First-principles data

Calculations on orthorhombic VWO4 (space group Cmmm) with revPBE yield a total magnetic moment per atom of 0.4 μ_B/atom.

Calculations on cubic SrRuO3 (space group Pm-3m) with DFT-PBEsol yield a total magnetic moment per atom of 0.3 μ_B/atom. In the lab, SrRuO3 (orthorhombic distorted perovskite (GdFeO3 type), Pnma) shows a saturation moment per atom of 0.28 μB (high-field magnetization).

With DFT (LDA), we obtain for tetragonal Cu2CeSiGe (space group I4mm) (+1.6% biaxial strain parallel to (100)) a total magnetic moment per atom of 0.1 μ_B/atom.

Calculations on Pb2AsVO6 (space group P4/mmm) with DFT-PBE yield a total magnetic moment per atom of 0.1 μ_B/atom.

With DFT (LDA), we obtain for tetragonal Ni2Pt (space group I4/mmm) a total magnetic moment per atom of 0.5 μ_B/atom.

Calculations on LiMnS2 (space group R-3m) (-2.25% biaxial strain in the (10-10) plane) with DFT-PBEsol (remark: not the ground state) yield a total magnetic moment per atom of 1.0 μ_B/atom.

Calculations on tetragonal AlNdGe (space group I41md) with MS2 yield a total magnetic moment per atom of 1.1 μ_B/atom. In experiments on it, the saturation moment per atom is 0.9667 μB (LaPtSi-type tetragonal, single crystal, in a saturating field, 2 K, magnetisation).

With PBE+U, we obtain for monoclinic Ni2Sr2GeO7 (space group P21) a total magnetic moment per atom of 0.0 μ_B/atom.

Calculations on orthorhombic Cu2PtCo (space group Cmmm) with LDA (VWN) yield a total magnetic moment per atom of 0.5 μ_B/atom.

With DFT-PBEsol, we obtain for tetragonal AlCo2Ta (space group P4/mmm) a total magnetic moment per atom of 0.4 μ_B/atom. In the lab, AlCo2Ta (phase not stated) shows a saturation moment per atom of 0.375 μB (at 4.2 or 5 K).

Calculations on SrNi2B2O7 (space group C2) with DFT (r2SCAN) yield a total magnetic moment per atom of 0.0 μ_B/atom.

With DFT-PBE, we obtain for Sr2RuNbO6 (space group P4/mmm) a total magnetic moment per atom of 0.1 μ_B/atom.